formula	symmetry	case	theory	remark	result	experiment
ordered Ge0.5Si0.5O2	Cmmm, #65	-	DFT-PBE	-	transverse sound velocity vt of the polycrystalline aggregate 5.574 km s⁻¹; Debye temperature from elastic constants 886.3 K	-
quaternary Heusler MnCoNiSn	-	-	rVV10	-	volume 14.0 A^3/atom	-
RbNaNiF4	I4mm, #107	-	SevenNet-0 (machine-learned potential)	-	lowest Γ-point phonon frequency excluding acoustic modes (imaginary reported as negative) -46.74 cm^-1	-
Sn2GeTe3	P-3m1, #164	-	DFT-PBEsol	-	volume 29.3 A^3/atom	-
zincblende Si0.5Ge0.5	-	-	DFT-PBEsol	-	length of lattice vector a 5.538 Å; mass density 3.939 g cm⁻³; average nearest-neighbor distance 2.398 Å; d_min(Si–first shell) 2.398 Å; longest Si bond length in the first coordination shell 2.398 Å	-
RuAl2Co	Fm-3m, #225	at p = 10 GPa	DFT-PBE	-	DOS near EF (about ±0.2 eV) 0.480 states/eV per atom; average electron speed at the Fermi level 4.930 10⁵ m/s	-
EuAuSiGe2	Cmmm, #65	-	PBE+U	-	magnetic moment per atom 1.41 μB per atom	-
HgAl3	P-6m2, #187	-	DFT (r2SCAN)	-	DOS near EF (about ±0.2 eV) 0.315 states/eV per atom	-
TiRh	P4/mmm	-2% biaxial strain in the (110) plane	DFT-PBE	-	volume 14.7 A^3/atom	unstrained TiRh (P4/mmm): volume 14.60 Å³/atom (diffraction)
KCdSb	P4/nmm	-	DFT (r2SCAN)	without LO-TO splitting	highest Γ-point phonon frequency 145 cm^-1	-
CdZnSnO4	Imma, #74	(010) in-plane biaxial strain of +1.6%	PET-MAD-S 1.6 (machine-learned potential)	-	strain energy 4.566 meV/atom; mean biaxial stress (tension positive) 3.517 GPa	-
MgCuO2	R-3m, #166	-	DFT-PBEsol	without LO-TO splitting	highest Γ-point phonon frequency 491 cm^-1	-
SrCaVMnO6	Pmmm, #47	-	MACE-MPA-0 (machine-learned potential)	without LO-TO splitting	highest Γ-point phonon frequency 556 cm^-1	-
LiGaS2	Pca21, #29	-	DFT-PBEsol	-	average electron effective mass 0.35 mₑ	-
CaMgNb2P4	P4/mmm, #123	-	MACE-MPA-0 (machine-learned potential)	-	bulk modulus B0 90 GPa	-
ErCuAs2	P4/nmm, #129	-	DFT-PBE	not the ground state; doubtful	near-EF spin polarization -78.58 %	-